orthorhombic Al3InCu2 in Fmm2
functional: GGA-PBE
V/N: 16.3 Å^3/atom

orthorhombic Ga3InSb4 in Pmm2
functional: MACE-MPA-0 (machine-learned potential)
V/N: 31.3 Å^3/atom

cubic B4SbP3 in P-43m
functional: GGA-PBE
V/N: 13.2 Å^3/atom

Heusler SnAg2Li in Fm-3m
functional: PET-OMat-S (machine-learned potential)
V/N: 18.8 Å^3/atom
measured: volume 17.90 Å³/atom (293 K, diffraction)

monoclinic PtSn2S3Se3 in Cm
functional: rVV10
V/N: 23.7 Å^3/atom

α-quartz GeO2
functional: GGA-PBE
V/N: 14.3 Å^3/atom
measured: volume 13.54 Å³/atom (298 K, diffraction)

rhombohedral Zn2SSe in R3m
functional: Stillinger-Weber (force field)
V/N: 21.4 Å^3/atom

V6FeNi in Pm-3
functional: AM05
V/N: 12.2 Å^3/atom

tetragonal NbAlBa2O6 in P4/mmm
functional: r²SCAN
V/N: 12.9 Å^3/atom

rhombohedral PtNi3As8 in R-3
functional: GGA-PBEsol
V/N: 16.1 Å^3/atom

AuInSn2 in P4/mmm
functional: GGA-PBEsol
V/N: 23.5 Å^3/atom

cubic TaSrO3
functional: GGA-PBEsol
V/N: 13.0 Å^3/atom